[DFT-r2SCAN] HgCu4 (I4/m, no. 87), +1% uniaxial strain along [110] (remark: without LO-TO splitting): top zone-centre optical mode = 196 1/cm
[DFT-PBEsol] Y3InO (Pm-3m, no. 221) (remark: without LO-TO splitting): top zone-centre optical mode = 407 1/cm
[DFT-PBEsol] CdGaSbS (R3m, no. 160) (remark: without LO-TO splitting): top zone-centre optical mode = 302 1/cm
[DFT (LDA)] C3BrN (P21/m) (remark: doubtful: it relaxed to a cell whose proportions differ from the given one's by over 8%; without LO-TO splitting): top zone-centre optical mode = 2295 1/cm
[MACE-MPA-0 (machine-learned potential)] Ca2Pd3Cu (R-3m) (remark: without LO-TO splitting): top zone-centre optical mode = 224 1/cm
[PET-OMAD-S (machine-learned potential)] TaAl (Cmcm, no. 63) (remark: without LO-TO splitting): top zone-centre optical mode = 410 1/cm
[PET-OMAD-S (machine-learned potential)] gamma-TiCu (remark: without LO-TO splitting): top zone-centre optical mode = 304 1/cm
[PET-MAD-S 1.6 (machine-learned potential)] PbO2 (I41/amd) (remark: without LO-TO splitting): top zone-centre optical mode = 628 1/cm [measured: PbO2 (P42/mnm): highest zone-centre phonon 653 cm⁻¹ (Raman)]